DFT results

r2SCAN meta-GGA gives ordered GeS0.5Se0.5 (space group R-3m) a volume of 20.9 Å³/atom.
DFT (PBEsol) predicts that zinc orthosilicate-II ([001] axis strained uniaxially by +1.2%) has a hole mass (harmonic mean over directions) of 3.106 m_e, an energy relative to the unstrained cell of 0.383 meV/atom and a uniaxial stress, positive in tension of 0.958 GPa.
DFT (PBE) gives S2MoO9 (space group Cmmm) a volume of 11.8 Å³/atom.
PBE+D3(BJ) gives BiVS4 (bismuth vanadium sulfide) (space group P-6m2) (without spin polarization) an energy relative to the ferromagnetic start of 25.40 meV per V atom.
PET-OMat-S (machine-learned potential) predicts that CdZn2S2Te (space group P3m1) (+0.5% biaxial strain in the (11-20) plane) has a volume of 25.2 Å³/atom.
PET-OMat-S+D3(BJ) (machine-learned potential) predicts that cadmium(II) telluride ([001] axis strained uniaxially by +2.4%) has an energy relative to the unstrained cell of 1.150 meV/atom and a uniaxial stress, positive in tension of 0.487 GPa.
DFT (PBEsol) gives HfZrTi2N4 (hafnium zirconium titanium nitride) (space group Cm) (uniaxial ε_[010] = +3%, ε_⊥ = 0) a density of states within about 0.2 eV of the Fermi level of 0.416 states/eV per atom, an energy relative to the unstrained cell of 13.76 meV/atom and a uniaxial stress, positive in tension of 13.78 GPa.
r2SCAN meta-GGA predicts that K2Ni3MnF12 (potassium nickel manganese fluoride) (space group R-3m) has a largest spin moment on one atom of 2.960 μB.
PBE0@PBE predicts that ordered W0.75Mo0.25S2 (space group P-6m2) ((0001) in-plane biaxial strain of -4.5%) has a computed band gap of 2.11 eV. In the lab, W0.75Mo0.25S2 (alloy, P63/mmc) shows a band gap of 2.27 eV (1 layer, 300 K, scanning tunnelling spectroscopy).
DFT (PBEsol) predicts that BiVTe4 (space group P2/m) (-1.2% biaxial strain in the (001) plane) has a lattice constant a of 5.911 Å, a lattice constant b of 3.740 Å, a lattice constant c of 7.667 Å, a density of 7.575 g/cm³, a mean distance to the nearest neighbour of 2.738 Å and a shortest distance from Te to its first shell of neighbours of 2.655 Å.
DFT (PBEsol) predicts that Ti2IrCo2Al (space group Amm2) (+1.5% biaxial strain in the (100) plane) has a volume of 13.3 Å³/atom.
HSE06@PBE predicts that GaBNP (space group P-6m2) (biaxially strained by +2.4% in the (0001) plane, cell otherwise fixed) has a computed band gap of 0.67 eV.